Simulation summary

compound	symmetry	measured	method	volume [Å³ per atom]
LuWO4Cl	P-1	-	r²SCAN	16.8
Ta7Os2Sn	R-3m, no. 166	-	r²SCAN	17.2
ZrWSi	I4/mmm, no. 139	-	GGA-PBE	17.4
Ca2C3	Cmce, no. 64	-	r²SCAN	14.6
W2MoO9	Cmm2	-	r²SCAN	15.3
Lu3GaO6	P21/c	-	r²SCAN	11.9
CrMoF6	Fm-3m, no. 225	-	r²SCAN	15.3
lutetium oxyiodide	P4/nmm, no. 129	volume 22.80 Å³/atom (293 K, diffraction)	r2SCAN+D4	22.9